DFT results

A-type Y2O3 in P-3m1 | DFT (PBE) | me*: 0.80 m_0
ordered Cd0.5Zn0.5S in P3m1, #156, ε_[0001] = +1%, uniaxial | SevenNet-l3i5+D3(BJ) (machine-learned potential) | energy difference ΔE with respect to the unstrained lattice: 0.610 meV per atom | longitudinal stress in uniaxial tension (+) or compression (−): 0.887 GPa
NaSbO2 in P4mm, +1% biaxial strain in the (110) plane | DFT (PBEsol) | energy difference ΔE with respect to the unstrained lattice: 0.936 meV per atom | average in-plane stress (tensile positive): 1.225 GPa
W2O3Te3 in Cmm2, #35 | PET-MAD-S 1.6 (machine-learned potential) (remark: doubtful: it relaxed to a cell whose proportions differ from the given one's by over 8%) | incompressibility: 17 GPa
cinnabar HgTe in P3121, at 1 GPa | hybrid DFT (HSE06) | theoretical lowest direct bandgap: 0.985 eV [expt.: HgTe (F-43m) at ambient pressure: band gap = 0 eV (a semimetal, at an unstated temperature)]
EuPb3 in P4/mmm, #123 | DFT (PBEsol) | mean atomic volume: 28.6 Å³/atom [expt.: EuPb3 (Pm-3m): volume = 29.74 Å³/atom (diffraction)]
Ho2O2S (holmium oxysulfide) in P-3m1, #164 | rSCAN | largest atomic spin magnetic moment: 3.908 μB [expt.: ordered moment = 7.9 μB (for Ho, 1.5 K)]
Hf2N2O in P21/m, #11 | DFT (PBEsol) | mean atomic volume: 12.1 Å³/atom